Calculated properties

| Formula | Space group | System | Theory | Remark | Theoretical smallest direct gap [eV] | expt. |
|---|---|---|---|---|---|---|
| ordered Sc$_{0.6}$In$_{0.4}$N | I4/mmm, tetragonal | under biaxial strain of +1% in the (001) plane | DFT (LDA) | - | 0.314 | - |
| lanthanum bismuth aluminum oxide (LaBiAl$_{2}$O$_{6}$) | P$\bar{3}$m1, trigonal | - | RPBE | - | 2.598 | - |
| ordered Ge$_{0.75}$Si$_{0.25}$O$_{2}$ | P2/m, monoclinic | +1.6% [001] uniaxial strain | GLLB-SC | - | 3.762 | - |
| strontium tin zirconium oxide (Sr$_{2}$SnZrO$_{6}$) | Amm2, orthorhombic | 8 GPa | DFT-PBEsol | - | 3.143 | - |
| Sn$_{3}$SeTe$_{2}$ | P$\bar{3}$m1, trigonal | at the lattice parameters of Pb$_{3}$SeTe$_{2}$ | DFT-PBE | doubtful: the gap is so narrow that the bands may be crossed or inverted | 0.104 | - |
| magnesium zinc oxide (Mg$_{2}$ZnO$_{3}$) | P$\bar{6}$m2, hexagonal | +2.4% [1$\bar{1}$00] uniaxial strain, lateral dimensions fixed | HSE06@PBE | - | 3.920 | - |
| ordered SnSe$_{1.25}$S$_{0.75}$ | Cm, monoclinic | under biaxial strain of +1% in the (010) plane | HSE06@PBE | - | 1.048 | - |
| ordered GeZr$_{0.5}$Ti$_{0.5}$O$_{3}$ | R3m, rhombohedral | +2.4% [0001] uniaxial strain, lateral dimensions fixed | DFT-HSE06 | - | 3.717 | - |
| Mg3Hg2ZnS6 | P3m1 | - | PBE+D4 | - | 0.918 | - |
| CuAu-ordered Ga2AsSb | P-4m2 | - | DFT-HSE06 | - | 0.494 | GaAs0.5Sb0.5 (alloy, F-43m): band gap = 0.81 eV |
| yttrium niobate (YNbO$_{4}$) | P$\bar{4}$m2, tetragonal | 1.5 GPa | DFT-PBE | - | 2.143 | YNbO4 (monoclinic fergusonite, C2/c) at ambient pressure: band gap = 4.56 eV (powder, 300 K, diffuse reflectance) |
| ReO3-type tungsten trioxide | - | (111) biaxial strain, ε$_{∥}$ = +1.6%, ε$_{⊥}$ = 0 | HSE06@PBE | - | 3.090 | unstrained WO3 (P21/c): smallest direct gap = 3.5 eV (direct optical gap, photoelectrochemical) |
| MgPbSSe | P3m1, trigonal | at the lattice parameters of MgCdSSe | HSE06@PBE | - | 1.708 | - |
| calcium cobalt sulfide (CaCo$_{2}$S$_{4}$) | Fd$\bar{3}$m, cubic | - | DFT-HSE06 | - | 2.158 | - |
| cubic lanthanum aluminate | Pm$\bar{3}$m, cubic | +1.5% [110] uniaxial strain | DFT-PBE | - | 3.446 | unstrained LaAlO3 (rhombohedral perovskite, R-3c): band gap = 5.5 eV (single crystal, 300 K, VUV optical absorption) |
| barium silver tin sulfide (BaAg$_{2}$SnS$_{4}$) | I222, orthorhombic | under biaxial strain of -0.5% in the (001) plane | PBE0@PBE | - | 2.726 | - |
| BiSb$_{5}$Te$_{9}$ | - | sheet, in-plane uniaxial ε = -1%, ⊥ shortest lattice translation | revPBE | - | 0.908 | - |
| BaFe2HfO6 | R3 | - | DFT-PBEsol | - | 0.890 | - |
| ScAl4GaN6 | P3m1 | - | DFT-PBE | - | 3.109 | - |
| lead bismuth tantalum oxide (Pb$_{2}$BiTaO$_{6}$) | Pmm2, orthorhombic | - | DFT-PBEsol | - | 1.403 | - |
| ZrSSe | - | sheet, on the lattice of SnSSe | HSEsol | - | 1.394 | - |
| LuNbO4 | P-4m2 | at 20 GPa | DFT-HSE06 | - | 3.562 | - |
| ordered SrHf$_{0.5}$Zr$_{0.5}$O$_{3}$ | P4/mmm, tetragonal | 10 GPa | HSE06@PBE | - | 5.724 | - |
| Zr$_{2}$HfGeSi$_{2}$N$_{8}$ | Cm, monoclinic | - | DFT-PBE | - | 0.883 | - |